{"formula": "NbRh3", "sg": "Pm-3m, cubic", "xc": "HSEsol", "shear modulus (isotropic average) [GPa]": 184, "E (polycrystalline average) [GPa]": 460, "Poisson's ratio of a randomly oriented polycrystal": 0.252, "elastic modulus C11 [GPa]": 498, "elastic modulus C12 [GPa]": 214, "elastic modulus C13 [GPa]": 214}
{"formula": "TiS3", "sg": "P21/m", "xc": "BEEF-vdW", "E_form [eV atom⁻¹]": -1.0}
{"formula": "CuF", "sg": "F-43m, cubic", "xc": "B3LYP", "calculated min. direct gap [eV]": 0.79}
{"formula": "orthorhombic YAlO3", "xc": "HSEsol", "a-axis lattice constant [Å]": 5.291, "b lattice parameter [Å]": 7.310, "unit-cell parameter c [Å]": 5.132, "experiment": "a = 3.68 Å (perovskite, cubic or pseudocubic cell, on the paper's own axes)"}
{"formula": "HoPt3", "sg": "Pm-3m", "xc": "RPBE", "a-axis lattice constant [Å]": 4.139, "experiment": "a = 4.058 Å (ordered Cu3Au type)"}
{"formula": "Nb5Ge3", "sg": "I4/mcm", "xc": "DFT-PBEsol", "a-axis lattice constant [Å]": 10.120, "unit-cell parameter c [Å]": 5.100, "experiment": "a = 10.14, c = 5.15 Å (W5Si3 type)"}
{"formula": "α-Zn3P2", "xc": "DFT (r2SCAN)", "cohesive energy E_coh [eV atom⁻¹]": 2.51}
{"formula": "alpha′-NaV2O5", "xc": "hybrid DFT (HSE06)", "calculated min. direct gap [eV]": 1.56, "experiment": "optical gap 0.9 eV (single crystal, 300 K, ellipsometry)"}
{"formula": "YVO4", "sg": "I4_1/amd, tetragonal", "xc": "r2SCAN+rVV10", "remark": "the highest polar mode's", "TO phonon frequency at Γ [1/cm]": 828}
{"formula": "scheelite-type PbWO4", "sg": "I41/a", "xc": "PBE0", "remark": "of the electrons alone, at long wavelengths", "refraction index": 2.06, "double refraction": 0.0513, "experiment": "refractive index 2.3 (single crystal), size of the birefringence 0.08 (stolzite, at 589 nm)"}
{"formula": "FeGe(OH)6", "sg": "P1, triclinic", "xc": "HSEsol", "remark": "in the model cell's axes, which needn't be the real crystal's", "elastic modulus C11 [GPa]": 181, "elastic modulus C12 [GPa]": 43.4, "elastic modulus C13 [GPa]": 46.0, "elastic modulus C33 [GPa]": 198, "elastic modulus C44 [GPa]": 43.8, "elastic modulus C66 [GPa]": 48.9}
{"formula": "B2 IrAl", "sg": "Pm-3m", "xc": "DFT (r2SCAN)", "E_form [eV atom⁻¹]": -1.0, "experiment": "formation enthalpy -185 kJ/mol, or -0.961 eV per atom (give or take 0.018, by direct synthesis calorimetry)"}